Calculated properties

According to PET-MAD-S 1.6 (machine-learned potential), Mo$_2$HfTaC$_2$N$_2$ [C2/m] has an elastic Debye temperature θ$_D$ of 515.3 K.
When NaAlH4 (I41/a) is measured, the volume is 11.92 Å³/atom (diffraction). According to PET-OMAD-S (machine-learned potential), tetragonal NaAlH$_4$ has a volume per atom of 11.0 Å3/atom.
At the optPBE-vdW level, a neutral Y-site vacancy (VY) in YPd$_5$Ga [P4/mmm] (calculated in a cell of 28 atoms) shows a D(E) averaged from about 0.4 eV below to about 0.4 eV above E$_F$ of 0.642 states/eV per atom.
At the r2SCAN+D3(BJ) level, a 2D slab of CaC$_{12}$ [P6/mmm] (layer count 1) shows an electron work function of 3.52 eV.
At the PET-OMat-S (machine-learned potential) level, the (11$\bar{2}$0) V$_2$AlN surface [R$\bar{3}$m] (4.3 Å slab) shows a specific surface energy of 2.13 J/m².
At the DFT-PBEsol level, Zr$_3$Ti$_3$GeSi$_2$ [P$\bar{6}$2m] shows a D(E) averaged from about 0.2 eV below to about 0.2 eV above E$_F$ of 0.675 states/eV per atom, a Hill shear modulus of 87.27 GPa, a modulus of elasticity (Hill average) of 218.1 GPa, an elastic stiffness constant C$_{11}$ of 263.6 GPa, an elastic stiffness constant C$_{12}$ of 78.82 GPa and an elastic stiffness constant C$_{13}$ of 106.3 GPa.
At the hybrid DFT (HSE06) level, the (110) TiAgAl$_2$ surface [P4mm] (6.3 Å slab) (remark: doubtful: it includes the strain energy of another functional's geometry) shows a specific surface energy of 1.31 J/m².
According to TPSS, a neutral Si-on-Ge antisite (site 1 of 3) in Ge5Si3 [P-4m2] (32-atom cell, Ge-rich) (remark: doubtful: it includes the strain energy of another functional's geometry) has an energy of formation of -0.12 eV.
At the SCAN+rVV10 level, Pd substituting for Pt (PdPt) in BaPtGe$_3$ [I4mm] (1-in-5 replacement) (remark: doubtful: it includes the strain energy of another functional's geometry) shows a ΔE$_{sub}$ of 0.63 eV.
According to DFT-PBEsol, TaCrGaC [P$\bar{3}$m1] has a lowest zone-center optical phonon frequency (negative if imaginary) of 80.58 cm-1.
According to DFT-PBEsol, PdNi$_2$Sn$_4$ [R$\bar{3}$m] has a D(E) averaged from about 0.4 eV below to about 0.4 eV above E$_F$ of 0.371 states/eV per atom.
According to DFT (r2SCAN), a neutral Sn-site vacancy (VSn) (next to 3 Si and 1 Sn) in ordered Si$_{0.5}$Sn$_{0.5}$ [P2/m] (calculated in a cell of 24 atoms) has a mean radial shift ⟨Δr⟩ of the defect's first neighbours (negative if inward) of -0.617 Å and a maximum host-atom displacement of 2.451 Å.
At the PET-MAD-S 1.6 (machine-learned potential) level, Fr$_4$OCl$_2$ [I4/mmm] (remark: without LO-TO splitting) shows a highest optical phonon frequency at Γ of 173 cm-1.
According to r2SCAN+SOC, SrIrCuZn [R3m] has a D(E) averaged from about 0.2 eV below to about 0.2 eV above E$_F$ of 0.422 states/eV per atom and an average v$_F$ of 4.729 10⁵ m/s.
According to DFT-PBEsol, the (101) CoIn$_2$ surface [I4/mcm] (4.2 Å slab) has an IP of 4.20 eV.
At the hybrid DFT (HSE06) level, Si substituting for As in SrIr2As2 [I4/mmm] (1 in 10) shows a D(E) averaged from about 0.4 eV below to about 0.4 eV above E$_F$ of 0.311 states/eV per atom.